With r2SCAN meta-GGA, we obtain for Mg2InGa3O8 (R-3m) a theoretical bandgap of 3.43 eV.
Calculations on tantalum(IV) oxide (#136) (cell parameters taken from VO2) with HSE06 hybrid DFT yield a theoretical bandgap of 0.00 eV. Experiment gives TaO2 (P42/mnm) a band gap of 0.3 eV (film, spectroscopic ellipsometry).
Calculations on MoNi3Zn2 (#123) with mBEEF yield a theoretical bandgap of 0.00 eV.
Calculations on Ni3Zn3Si (#166) (cell parameters taken from Ni3Zn3Ga) with WC yield a theoretical bandgap of 0.00 eV.
Calculations on MgCdZn2Se2S2 (#5) with HSE06 hybrid DFT yield a theoretical bandgap of 2.71 eV.
With MS2, we obtain for aluminium monoxycarbide (#122) a theoretical bandgap of 2.18 eV.
Calculations on SbSeBr (P63mc) with HSE06+D3(BJ) yield a theoretical bandgap of 1.27 eV. As measured, SbSeBr (SbSI type, Pnma) has a band gap of 1.84 eV.
With HSE06 hybrid DFT, we obtain for LaHf2Zn3In6 (C2/m) a theoretical bandgap of 0.00 eV.
Calculations on caesium hexafluoroantimonate (#225) with PBEsol+D3(BJ) yield a theoretical bandgap of 5.70 eV.
With HSE06 hybrid DFT, we obtain for iron diarsenide (#58) a theoretical bandgap of 1.30 eV. Experiment gives it a band gap of 0.2 eV (marcasite).
With HISS, we obtain for CaPd2P4 (#139) a theoretical bandgap of 0.00 eV.
With vdW-DF-cx, we obtain for Hf5Ni3 (#123) a theoretical bandgap of 0.00 eV.
With HSE12s, we obtain for NbZrTa2Ge2 (#107) a theoretical bandgap of 0.00 eV.
With rVV10, we obtain for HfZrTiSe5S (#8) (remark: doubtful: the gap is so narrow that the bands may be crossed or inverted) a theoretical bandgap of 0.04 eV.
With HSE06 hybrid DFT, we obtain for Fe4As3PTe4 (P1) a theoretical bandgap of 1.71 eV.
Calculations on Sc3InO6 (#164) with revM11 yield a theoretical bandgap of 9.91 eV.
With HSE06+D3(BJ), we obtain for MgV2O2F8 (#12) a theoretical bandgap of 5.60 eV.
With v2-sregTM, we obtain for SrCa2O3 (#164) (6 GPa) a theoretical bandgap of 3.39 eV.
With HSE06 hybrid DFT, we obtain for Li2CaSi (#216) a theoretical bandgap of 0.59 eV.
Calculations on CuAl2-type Ta2Ni (I4/mcm) (+2% biaxial strain in the (100) plane) with r2SCAN+SOC yield a theoretical bandgap of 0.00 eV. When unstrained Ta2Ni (C16, I4/mcm) is measured, the band gap is 0 eV (a metal, no gap).
Calculations on ZrPtNi4 (#216) with HSE03 yield a theoretical bandgap of 0.00 eV.
Calculations on Zn2Hg2Se3Te (P3m1) with r2SCAN+rVV10 (remark: doubtful: the gap is so narrow that the bands may be crossed or inverted) yield a theoretical bandgap of 0.11 eV.
Calculations on Cd4Hg2S3TeSe2 (#8) (-2.4% biaxial strain parallel to (001)) with HSE06 hybrid DFT yield a theoretical bandgap of 0.63 eV.
Calculations on AgCs2GaF6 (P-3m1) (on the lattice of AgTl2GaF6) with DFT-LDA yield a theoretical bandgap of 3.05 eV.
Calculations on strontium monoxide (#194) (wurtzite starting geometry) with HSE06 hybrid DFT yield a theoretical bandgap of 3.93 eV. When SrO (rocksalt, Fm-3m) is measured, the band gap is 6.1 eV (powder, O K-edge XES and XAS).
Calculations on MoN2 (P-6m2) (at 5 GPa) with HSE06 hybrid DFT yield a theoretical bandgap of 1.30 eV.
Calculations on AgHg2BSe4 (Pmn21) with mBJ yield a theoretical bandgap of 0.94 eV.
Calculations on WMoTe3Se (#8) with DFT-LDA yield a theoretical bandgap of 0.51 eV.
Calculations on Sr2ZnAl3 (#8) with DFT (PBEsol) yield a theoretical bandgap of 0.00 eV.
Calculations on Zn4Cu4As3P (#107) with HSE06 hybrid DFT yield a theoretical bandgap of 0.00 eV.
With HSE12s, we obtain for VZr2Se3S3 (P1) (remark: doubtful) a theoretical bandgap of 0.47 eV.
With DD-PBE0, we obtain for YTlSe2 (P63/mmc) (-1% biaxial strain in the (0001) plane) a theoretical bandgap of 1.90 eV.